Calculated properties

compound	space group	system	theory	remark	result	experimental value
CoAsO4	#12	-	GW (G0W0@HSE06)	-	calculated smallest direct gap 4.727 eV	-
NbCl5	P63/mmc	-	r²SCAN	-	calculated smallest direct gap 3.083 eV	NbCl5 (C2/m): band gap 2.7 eV
SnSi3As4S4	#1	-	M06-HF	-	calculated smallest direct gap 6.138 eV	-
orthorhombic BaSi2	#62	-	B3LYP	-	calculated smallest direct gap 1.945 eV	BaSi2 (Pnma): smallest direct gap 1.39 eV (film, 500 nm, 295 K, direct absorption edge from photocurrent spectrum)
WInO4	#164	ε_biax = -1% in the (10-10) plane	r2SCANh	-	calculated smallest direct gap 5.030 eV	-
ScTaO4	#65	[010] axis strained by +2%, remaining dimensions unchanged	B3LYP	-	calculated smallest direct gap 4.153 eV	-
Li2ZnTi3O8	P213	-1.6% biaxial strain in the (001) plane	r²SCAN	-	calculated smallest direct gap 3.655 eV	-
PbMgLa2O5	#71	-	PBEsol	-	calculated smallest direct gap 2.042 eV	-
Ga2B3N5	#8	-	rMS-RPBEl	-	calculated smallest direct gap 3.974 eV	-
Li3SbO4	#139	-	evGW@r2SCAN	-	calculated smallest direct gap 5.285 eV	-
PbHg3SSe3	#156	ε_biax = -4.5% in the (0001) plane	PBE0	doubtful	calculated smallest direct gap 1.252 eV	-
C10H7N3	P-1	-	rVV10	-	calculated smallest direct gap 2.093 eV	-
Mg3SSe2	Immm	-	WC	-	calculated smallest direct gap 2.034 eV	-
LiBiOSe	P4/nmm	-	HSE12	-	calculated smallest direct gap 2.434 eV	-
CsCl-type SrO	-	at a pressure of 15 GPa	HSE06	-	calculated smallest direct gap 4.278 eV	SrO (NaCl type, Fm-3m) at ambient pressure: smallest direct gap 5.79 eV (single crystal, 2 K, direct gap at X point)
ZrSnPtS6	#156	+1% equibiaxial strain in (0001), other strain components zero	LDA	-	calculated smallest direct gap 1.194 eV	-
LiSn2Cl5	#1	-	LDA	-	calculated smallest direct gap 2.563 eV	-
C7H10NO5P	#2	at a pressure of 2 GPa	M06-SX	-	calculated smallest direct gap 4.894 eV; hole mass (harmonic mean over directions) 1.744 m_e	-
TeSe	P1	+1% uniaxial strain along [100], other dimensions held	HSE06+D3	doubtful: the step to a band edge, which was taken from another method's bands, may not hold here	calculated smallest direct gap 1.578 eV	unstrained Se0.5Te0.5 (alloy, P3121): optical gap 0.75 eV (approximate, nominal composition, optical absorption)
C2H3AuClN	#11	at a pressure of 1 GPa	GW (G0W0@r2SCAN)	-	calculated smallest direct gap 5.588 eV	-
BeZn4Se2Te3	#160	-	HSE06	-	calculated smallest direct gap 1.730 eV	-
In2Ga2SSe3	#6	ε_biax = -1.2% in the (001) plane	r2SCAN+rVV10	-	calculated smallest direct gap 1.381 eV	-
Ba3As2Sb	#189	-	SCAN	-	calculated smallest direct gap 0.640 eV	-
RuGa2	#70	ε_biax = +0.5% in the (001) plane	GW (G0W0@r2SCAN)	-	calculated smallest direct gap 1.486 eV	-